- BaPbZr2O6 (Amm2): PBEsol lattice constant a 8.317 Å, lattice constant b 5.882 Å, lattice constant c 5.954 Å, density 7.103 g/cm³, mean distance to the nearest neighbour 2.160 Å
- B20 CoSi (P213): PBEsol lattice constant a 4.385 Å, density 6.857 g/cm³, mean distance to the nearest neighbour 2.297 Å, shortest distance from Si to its first shell of neighbours 2.297 Å, longest distance from Si to its first shell of neighbours 2.714 Å; vs measured: a = 4.45 Å (cP8), density 6.6 g/cm³ (cubic)
- 3C-AlN: PBEsol lattice constant a 4.378 Å, density 3.245 g/cm³, mean distance to the nearest neighbour 1.896 Å, shortest distance from N to its first shell of neighbours 1.896 Å, longest distance from N to its first shell of neighbours 1.896 Å; vs measured: a = 4.38 Å (zincblende); AlN (hexagonal, P63mc): density 3.26 g/cm³ (theoretical)
- CdHgSSe (#160): LDA lattice constant a 4.196 Å, lattice constant c 20.52 Å, density 6.753 g/cm³, mean distance to the nearest neighbour 2.535 Å
- WMoSTe₃ (#156): rev-vdW-DF2 lattice constant a 3.441 Å, lattice constant c 13.62 Å, density 8.261 g/cm³, mean distance to the nearest neighbour 2.636 Å, shortest distance from Mo to its first shell of neighbours 2.459 Å, longest distance from Mo to its first shell of neighbours 2.734 Å
- Au4In3Sn (Pmm2), -1.2% uniaxial strain along [001]: PBE lattice constant a 3.822 Å, lattice constant b 4.350 Å, lattice constant c 10.61 Å, density 11.78 g/cm³, mean distance to the nearest neighbour 2.821 Å, shortest distance from Au to its first shell of neighbours 2.811 Å
- AlGaZnO₄ (#160): PBE lattice constant a 3.156 Å, lattice constant c 26.05 Å, density 5.013 g/cm³, mean distance to the nearest neighbour 1.948 Å, shortest distance from Al to its first shell of neighbours 2.027 Å, longest distance from Al to its first shell of neighbours 2.050 Å
- Ni4Pt2Si3 (Amm2), +0.5% uniaxial strain along [010]: PBE lattice constant a 3.303 Å, lattice constant b 11.12 Å, lattice constant c 6.261 Å, density 10.24 g/cm³, mean distance to the nearest neighbour 2.341 Å, shortest distance from Pt to its first shell of neighbours 2.353 Å
- HfGeTe₄ (#36): PBE+D3(BJ) lattice constant a 3.961 Å, lattice constant b 15.60 Å, lattice constant c 10.88 Å, density 7.527 g/cm³, mean distance to the nearest neighbour 2.739 Å, shortest distance from Hf to its first shell of neighbours 2.799 Å; vs measured: a = 3.979, b = 15.953, c = 10.973 Å (290 K, diffraction, on the paper's own axes), density 7.35 g/cm³ (orthorhombic, 113 K, X-ray density)
- NiAuAgPb (#166), pressure: 5 GPa: PBE lattice constant a 4.634 Å, lattice constant c 22.59 Å, density 13.53 g/cm³, mean distance to the nearest neighbour 2.749 Å, mean distance from the Ni site to its 8 nearest neighbours 2.785 Å
- BaSrRu₂O₆ (#44): LDA lattice constant a 5.508 Å, lattice constant b 7.783 Å, lattice constant c 5.548 Å, density 7.304 g/cm³, mean distance to the nearest neighbour 2.076 Å
- brookite TiO₂, -1.5% equibiaxial strain in (100): PBE lattice constant a 5.249 Å, lattice constant b 9.120 Å, lattice constant c 5.422 Å, density 4.088 g/cm³, mean distance to the nearest neighbour 1.882 Å, shortest distance from Ti to its first shell of neighbours 1.860 Å; vs measured: TiO2 (oP24, Pbca): a = 9.19 Å (on the paper's own axes); unstrained TiO2 (brookite, Pbca): density 4.1 g/cm³ (mineral specific gravity)